Computed values

formula & symmetry & system & functional & remark & result & observed \\
\hline
XeC2O4F2 & No. 12 & -1.5% biaxial strain in the (100) plane & rVV10 & doubtful & reciprocal of the direction-averaged inverse hole effective mass 4.176 m_e & - \\
CdAl2O4 (cadmium aluminum oxide) & No. 74 & - & r2SCAN+rVV10 & - & m_e* 0.31 m_e & - \\
Ni2CuIn2 & No. 156 & - & MACE-MPA-0 (machine-learned potential) & - & elastic tensor component C44 32.70 GPa; Poisson's ratio (Voigt–Reuss–Hill average) 0.332; polycrystalline longitudinal sound velocity 4.237 km/s; transverse sound velocity v_t of the polycrystalline aggregate 2.123 km/s; Debye temperature derived from elastic moduli 278.5 K & - \\
rutile ruthenium oxide & - & -2% biaxial strain in the (001) plane & PBEsol & - & atomic volume 10.0 Å3/atom & unstrained RuO2 (P42/mnm): volume 10.45 Å³/atom (diffraction) \\
Sb2PTe3 & No. 8 & +1% uniaxial strain along [001] & B3LYP & - & computed E_gap 0.00 eV & - \\
Bi2Sb2STe5 & No. 160 & +1% uniaxial strain along [11-20] & rev-vdW-DF2 & - & strain energy E_s 0.480 meV/atom; σ (uniaxial, tension positive) 0.479 GPa & - \\
U2Rh2Ga & P4/mbm & - & HSE06 & - & near-Fermi-level density of states (DOS, window half-width ≈ 0.2 eV) 0.539 states/eV per atom; spin polarisation near the Fermi level 9.02 %; maximum local spin moment 1.838 μ_B & - \\
ZrTa3Zn2 & No. 42 & - & PET-OMAD-S (machine-learned potential) & - & bulk modulus 160 GPa & - \\
LiS8 & Cm & at 3 GPa & r2SCAN & - & atomic volume 19.8 Å3/atom & - \\
GaAlAsSb & No. 26 & - & PBEsol & - & atomic volume 25.8 Å3/atom & - \\
BaCo2Ge & No. 194 & - & SevenNet-l3i5 (machine-learned potential) & - & elastic tensor component C44 11.92 GPa; Poisson's ratio (Voigt–Reuss–Hill average) 0.328 & - \\
Cs2NaNF6 & No. 225 & at 6 GPa & rev-vdW-DF2 & - & computed E_gap 2.82 eV & - \\
ZrCr2SiC4 & P3m1 & - & MACE-MPA-0 (machine-learned potential) & - & lowest optical phonon frequency at Γ (imaginary shown as negative) 71.99 cm⁻¹ & - \\
SrMg2Hg2 & No. 139 & +0.8% biaxial strain in the (100) plane & HISS & - & atomic volume 27.2 Å3/atom & - \\
CdSiO3 & Pmma & - & HSE06 & - & computed E_gap 3.73 eV & CdSiO3 (P21/c): band gap 5.1 eV (powder, 10 K, synchrotron UV-VUV luminescence excitation edge) \\
Hg2Be3Se3Te2 & Cm & -1% uniaxial strain along [010] & PBEsol & - & atomic volume 23.0 Å3/atom & - \\
AlAuB4 & P6/mmm & - & MN12-L & - & near-Fermi-level density of states (DOS, window half-width ≈ 0.2 eV) 0.136 states/eV per atom & - \\
B2 HfRu & - & +3% uniaxial strain along [111], other dimensions held & PET-MAD-S 1.6 (machine-learned potential) & without LO-TO splitting & highest optical phonon frequency at Γ 149 cm⁻¹ & - \\
MnGaAl & No. 131 & - & BEEF-vdW & - & enthalpy of formation -0.18 eV atom⁻¹ & - \\
CaMg2S3 & No. 15 & - & PET-OMAD-S (machine-learned potential) & - & bulk modulus 68 GPa & - \\
Zr4AgC2Bi & No. 187 & - & vdW-DF-cx & - & computed E_gap 0.00 eV & - \\
La2Rh3Zn & No. 166 & - & r2SCAN & - & bulk modulus 117 GPa & - \\
ScFeCr2O6 & No. 146 & - & PBEsol & not the ground state & enthalpy of formation -2.17 eV atom⁻¹ & - \\
Mn3Zn11 & No. 71 & -3% biaxial strain in the (001) plane & r2SCAN & doubtful & atomic volume 14.0 Å3/atom & - \\
Na2SrBe2F8 & No. 166 & - & HSE06 & - & computed E_gap 9.34 eV & - \\
KAg2PCl6 & No. 146 & +3% biaxial strain in the (0001) plane & PBEsol & - & m_e* 1.24 m_e & - \\
WMoSe4 & No. 187 & P-6m2 order with 50% unlike pairs & SevenNet-0+D3(BJ) (machine-learned potential) & - & E − E(P-6m2 order, 0% unlike pairs) 1.260 meV/atom & - \\
monoclinic WO3 & P21/c & +1% biaxial strain in the (010) plane & PBEsol & - & atomic volume 13.9 Å3/atom & unstrained WO3 (P21/c): volume 13.22 Å³/atom (diffraction) \\
Ag4In & R-3m & - & r2SCAN & - & bulk modulus 85 GPa & - \\
tetragonal strontium tin oxide & - & -3% biaxial strain in the (001) plane & PBEsol & - & atomic volume 12.8 Å3/atom & unstrained SrSnO3 (Pnma): volume 13.13 Å³/atom (diffraction) \\
V2O5 (vanadia) & No. 55 & - & HSE06 & - & computed lowest direct bandgap 2.563 eV & V2O5 (Pmmn): smallest direct gap 2.3 eV (powder, diffuse reflectance) \\
Na2InGaSe4 & No. 38 & - & HSE06 & - & enthalpy of formation -0.92 eV atom⁻¹ & - \\